MnSe (P6₃/mmc) | DFT (LDA) (remark: not the ground state; doubtful) | volume per atom: 15 Å^3/atom [experiment: MnSe (P63mc): volume = 24.70 Å³/atom (diffraction)]
ordered ZnSe₀.₅Te₀.₅ (R3m), -1% uniaxial strain parallel to [0001] | Stillinger-Weber (force field) | volume per atom: 26 Å^3/atom
Y2Ni12As7 (P-6), -1% biaxial strain in the (0001) plane | DFT (PBE) | out-of-plane strain ε_⊥ for the (0001) orientation: 1.005 %
monoclinic Nb6C5 (C2/m), +2.4% biaxial strain in the (001) plane | SevenNet-l3i5 (machine-learned potential) | volume per atom: 13 Å^3/atom [experiment: unstrained Nb6C5 (C2/m): volume = 12.00 Å³/atom (diffraction)]
ordered Si₀.₅Ge₀.₅ (P3m1), +2% (10-10) biaxial strain | GFN1-xTB (tight binding) (remark: without LO-TO splitting) | top zone-centre optical mode: 419 1/cm [experiment: Si0.5Ge0.5 (diamond-type random alloy, Fd-3m): highest zone-centre phonon = 490 cm⁻¹ (film, 300 K, Raman scattering)]
CoAl (Pm-3m), in the SiCo lattice | DFT (PBEsol) | incompressibility: 265 GPa [experiment: unstrained CoAl (CsCl type, Pm-3m): bulk modulus = 162 GPa]
ordered In₀.₇₅Ga₀.₂₅P (I-42m) | vdW-DF-cx | calculated bandgap energy: 0.0 eV [experiment: In0.75Ga0.25P (P63mc): band gap = 1.6 eV (nanostructure, 10 K, photoluminescence assigned to band-to-band emission)]
ZnCa₂N₂ (I4/mmm), +1.6% (001) biaxial strain | GLLB-SC | hole effective mass (harmonic mean over directions): 0.794 m_0